First-principles data

Ti$_2$NiAl$_3$ in #194 by r²SCAN => atomic volume 14.8 Å3/atom
ordered RuSb$_{0.5}$P$_{0.5}$ in #31 by r²SCAN => atomic volume 15.9 Å3/atom
TaIr4Cu5 in P4/mmm by GGA-PBE => atomic volume 13.6 Å3/atom
Ti$_3$O in #163 by r²SCAN => atomic volume 13.5 Å3/atom [measured: volume = 13.72 Å³/atom (diffraction)]
LaCuOSe in #129 by GGA-PBE => atomic volume 18.4 Å3/atom [measured: volume = 18.19 Å³/atom (diffraction)]
Y$_2$Pt$_3$Si$_2$ in #55 by r²SCAN => atomic volume 17.7 Å3/atom
SrPbFe2O5 in P4/nmm by r²SCAN => atomic volume 13.2 Å3/atom
WCrB$_4$ in #191 by r²SCAN => atomic volume 8.3 Å3/atom
Mn$_2$Co$_4$SnSb in #141 by GGA-PBE => atomic volume 13.5 Å3/atom
K$_3$Pt$_4$In$_2$ in #74 by r²SCAN => atomic volume 21.7 Å3/atom
AuSbTe in #164 by r2SCAN+rVV10 => atomic volume 25.2 Å3/atom
CsTaCl$_6$ in #31 by r²SCAN => atomic volume 33.8 Å3/atom
Ca$_2$NiIrO$_6$ in #12 by r²SCAN => atomic volume 11.3 Å3/atom
BaGa2Se4 in I422 by GGA-PBE => atomic volume 29.9 Å3/atom
NaBSe$_2$ in #53 by r²SCAN => atomic volume 26.1 Å3/atom
Gd2RuAl3 in P63/mmc by GGA-PBE => atomic volume 19.6 Å3/atom
InGeTe$_3$ in #148 by r2SCAN+rVV10 => atomic volume 31.8 Å3/atom
CrN in #194 by r²SCAN => atomic volume 8.8 Å3/atom [measured: CrN (Fm-3m): volume = 8.92 Å³/atom (diffraction)]
Mg3Br4Cl2 in C2/m by r2SCAN+rVV10 => atomic volume 25.2 Å3/atom
LuPt$_2$B in #180 by r²SCAN => atomic volume 15.8 Å3/atom
CsRbMgFeF$_6$ in #119 by r²SCAN => atomic volume 14.6 Å3/atom
Tl$_2$MnGeSe$_4$ in #121 by r2SCAN+rVV10 => atomic volume 26.2 Å3/atom
SrBiF$_7$ in #15 by r²SCAN => atomic volume 15.6 Å3/atom
BiCdO2F in P-1 by r²SCAN => atomic volume 16.9 Å3/atom
Ac$_3$BiFe$_4$O$_{12}$ in #6 by r2SCAN+U => atomic volume 12.7 Å3/atom
ScNi2CuZn2 in P6/mmm by r²SCAN => atomic volume 13.9 Å3/atom
tetragonal CsAuBr₃ perovskite by HSEsol => atomic volume 34.0 Å3/atom
MgBe$_4$TeSe$_4$ in #82 by HSEsol => atomic volume 19.4 Å3/atom
GaP$_3$O$_9$ in #9 by r²SCAN => atomic volume 12.0 Å3/atom
Zr$_3$Ir$_3$PbBi$_2$ in #44 by r²SCAN => atomic volume 22.3 Å3/atom
K2Li3AlSe4 in C222 by GGA-PBE => atomic volume 24.5 Å3/atom
NiPdPt in Pmmm by GGA-PBE => atomic volume 14.1 Å3/atom